Simulation summary

Crystal; Symmetry; Case; Functional; Volume [Å³/atom]; experiment
CoFe2Rh; Cmcm; (001) in-plane biaxial strain of +1.5%; PET-OMat-S (machine-learned potential); 13; -
Cl2Li5PS4; Amm2; under uniaxial strain of +1.5% in the [010] direction; DFT (PBE); 19; -
Mo3N4Nb; P-6m2; (10-10) in-plane biaxial strain of +1%; r2SCAN meta-GGA; 10; -
zinc-blende InP; F-43m; -; PET-OMAD-S+D3(BJ) (machine-learned potential); 25; volume = 25.41 Å³/atom (diffraction)